{"formula": "cubic cesium hexabromotungstate(IV)", "sg": "No. 225", "xc": "LDA+SOC", "electronic DOS in a window of about ±0.2 eV centered on the Fermi energy [states/eV per atom]": 1.034}
{"formula": "α-CTa2", "case": "(11-20) surface, 7.7 Å film", "xc": "rev-vdW-DF2", "electronic DOS in a window of about ±0.2 eV centered on the Fermi energy [states/eV per atom]": 0.616}
{"formula": "tetragonal Tl2HgGeTe4", "sg": "No. 121", "case": "(100) surface, 12.5 Å film", "xc": "DFT-PBEsol", "EA [eV]": 4.73}
{"formula": "trigonal Sm2CN2O2", "sg": "No. 164", "xc": "DFT-PBEsol", "unit cell dimension a [Å]": 3.793, "c-axis length [Å]": 8.137, "theoretical density [g cm⁻³]": 6.103, "avg. NN distance rNN [Å]": 1.832, "shortest interatomic distance [Å]": 1.234, "lab value": "a = 3.828, c = 8.267 Å (powder X-ray diffraction)"}
{"formula": "monoclinic Cs2PtP2", "sg": "No. 15", "case": "C_P, 1 in 12", "xc": "DFT-r2SCAN", "total spin magnetic moment of the cell [Bohr magnetons]": 0.999, "largest atomic spin magnetic moment [Bohr magnetons]": 0.168}
{"formula": "NaSrVF6", "sg": "P312", "case": "neutral F interstitial, 27-atom cell", "xc": "DFT-r2SCAN", "maximum host-atom displacement [Å]": 0.771}
{"formula": "orthorhombic PtAu", "sg": "No. 65", "xc": "DFT (LDA)", "cell volume per atom [Å³ per atom]": 15.8}
{"formula": "tetragonal InGa4P5", "sg": "No. 119", "case": "(100) surface, 7.8 Å film", "xc": "DFT-PBEsol", "E_vac − E_VBM [eV]": 5.23}
{"formula": "triclinic Rb9BaCu2Sb4", "sg": "No. 1", "case": "middle pair", "xc": "HSE12", "remark": "doubtful: the moment doesn't fit the electron count, so bands are partly filled on this k-mesh", "calculated maximum gap around the Fermi energy [eV]": 1.036, "calculated energy gap between occupied and unoccupied states [eV]": 0.000, "total spin magnetic moment of the cell [Bohr magnetons]": 1.001, "largest atomic spin magnetic moment [Bohr magnetons]": 0.138}
{"formula": "triclinic CdHgZnS3", "sg": "No. 1", "case": "Ga_Zn, 1 in 4", "xc": "PET-OMat-S+D3(BJ) (machine-learned potential)", "energy of substitution [eV]": 0.31}
{"formula": "Sr2Pd2In3", "sg": "C2/m", "case": "Sn substituting for In (4-fold site), 1 in 12", "xc": "DFT-PBEsol", "energy of substitution [eV]": -0.35}
{"formula": "TaWCN", "sg": "P-6m2", "xc": "MGGAC", "electronic DOS in a window of about ±0.2 eV centered on the Fermi energy [states/eV per atom]": 0.139}